Calculated properties

Q: What does PBEsol give for monoclinic IrRuNa4O6 (space group C2) (at 4 GPa)?
A: The net magnetization is 0.25 μ_B/atom.

Q: What does r²SCAN+D3(BJ) give for VReS2Te2 (space group P-6m2)?
A: The net magnetization is 0.19 μ_B/atom.

Task: estimate the r2SCAN result for trigonal CrCdLiF6 (space group P-31c).
Answer: largest single-site spin moment (m_max) 2.870 μB

Q: What does PBEsol give for cubic perovskite PbSnO3 (space group Pm-3m)?
A: The Poisson's ratio from the Hill-averaged bulk and shear moduli is 0.265, the isotropic aggregate VP is 5.429 km s⁻¹, the aggregate shear-wave velocity VS is 3.068 km s⁻¹ and the Debye temperature ΘD from the average sound velocity is 423.0 K.

Q: What does MS2 give for PdGe (space group P63/mmc)?
A: The electronic density of states near the Fermi level (within about 0.2 eV) is 0.512 states/eV per atom.

Task: estimate the PBE result for monoclinic ordered HfGe0.5Si0.5O4 (space group C2/m).
Answer: ΔHf -2.72 eV atom⁻¹

Task: estimate the PBE result for orthorhombic tridymite (SiO2) (space group C2221).
Answer: cell volume per atom 15.7 Å³ per atom
Measurements on SiO2 (C2221) find a volume of 15.08 Å³/atom (diffraction).

Q: What does Tersoff (force field) give for tetragonal ordered Ge0.9Si0.1 (space group I-4m2) (+2.4% biaxial strain in the (001) plane, other dimensions held)?
A: The strain-induced change in total energy is 14.16 meV/atom and the average in-plane normal stress (+ tensile, − compressive) is 4.013 GPa.